DFT results

With rSCAN, we obtain for H2NiO2 (P-3m1) (at 1 GPa) a magnetic moment per atom of 0.40 μB per atom.

Calculations on the Co-Cu compound CoCu₂ (Fm3̄m) with DFT-LDA yield a magnetic moment per atom of 0.45 μB per atom.

With RPBE, we obtain for the Co-Cd compound CoCd₂ (Fddd) a magnetic moment per atom of 0.40 μB per atom.

With r²SCAN, we obtain for SrCr2P2O10 (Fddd) a magnetic moment per atom of 0.27 μB per atom.

Calculations on the Mn-Fe compound MnFe₃ (P4/mmm) with optB88-vdW yield a magnetic moment per atom of 1.77 μB per atom.

With GGA-PBE, we obtain for the Cr-Fe-Ni compound CrFeNi₂ (Pmmm) (under biaxial strain of +1.6% in the (001) plane, other dimensions fixed) a magnetic moment per atom of 0.00 μB per atom.

Calculations on the Ni-Pt compound NiPt (R3̄m) ((0001) plane strained biaxially by +2%) with GGA-PBEsol yield a magnetic moment per atom of 0.52 μB per atom. When unstrained Ni0.5Pt0.5 (alloy, Fm-3m) is measured, the saturation moment per atom is 0.22 μB (average moment per atom).

With GGA-PBE, we obtain for corundum-type V2O3 (R-3c) a magnetic moment per atom of 0.00 μB per atom.

Calculations on Sr₄Fe₄O₁₁ (strontium iron oxide) (Cmmm) (uniaxial strain ∥ [001]: -1%) with GGA-PBEsol yield a magnetic moment per atom of 0.74 μB per atom.

Calculations on MnFePtNi (Pmmm) (+3% uniaxial strain along [100], other dimensions held) with GGA-PBE yield a magnetic moment per atom of 1.81 μB per atom.

Calculations on Sr₃VMnO₈ (strontium vanadium manganese oxide) (R3m) (under biaxial strain of +3% in the (0001) plane, other dimensions fixed) with LDA+U yield a magnetic moment per atom of 0.15 μB per atom.

Calculations on Na₄Fe₃ZnF₁₂ (sodium iron zinc fluoride) (Im3̄m) with PBE+U yield a magnetic moment per atom of 0.60 μB per atom.

With HSEsol, we obtain for KLaCrO₄ (potassium lanthanum chromium oxide) (Cmmm) (ferromagnetic) a magnetic moment per atom of 0.29 μB per atom.

Calculations on the W-Co-Al compound W₂CoAl₅ (P4/mmm) (uniaxial strain ∥ [100]: +1.5%) with GGA-PBEsol yield a magnetic moment per atom of 0.20 μB per atom.

With GGA-PBE, we obtain for YTiO₃ (yttrium titanium oxide) (R3̄c) (fixed YAlO₃ cell) a magnetic moment per atom of 0.16 μB per atom. In experiments on unstrained YTiO3 (Pnma), the saturation moment per atom is 0.166 μB (single crystal).

With r²SCAN, we obtain for the Co-Cu compound CoCu (Cmmm) a magnetic moment per atom of 0.88 μB per atom.

Calculations on Fe4Pt (R-3m) (on the lattice of Fe4Co) with GGA-PBE yield a magnetic moment per atom of 2.15 μB per atom.

With GGA-PBE, we obtain for TiV₂NbO₈ (titanium vanadium niobium oxide) (Pmmm) (uniaxial ε_[100] = +1.6%, ε_⊥ = 0) a magnetic moment per atom of 0.24 μB per atom.

Calculations on the Nb-V-Ru-Sn compound Nb₈VRu₄Sn (I4/mcm) with GGA-PBE yield a magnetic moment per atom of 0.00 μB per atom.

With r²SCAN, we obtain for Cs₂Ni₃SnF₁₂ (cesium nickel tin fluoride) (R3̄m) a magnetic moment per atom of 0.11 μB per atom.

With GGA-PBE, we obtain for CdMnSe2 (R-3m) (+1.5% uniaxial strain along [0001]) a magnetic moment per atom of 0.00 μB per atom.

Calculations on HfTiV₂O₈ (hafnium titanium vanadium oxide) (Cm) ((010) plane strained biaxially by -1.2%) with GGA-PBEsol yield a magnetic moment per atom of 0.17 μB per atom.

Calculations on MnO2 (Pnnm) with GGA-PBEsol yield a magnetic moment per atom of 0.00 μB per atom.

With GGA-PBE, we obtain for MnZnF4 (Cmmm) a magnetic moment per atom of 0.83 μB per atom.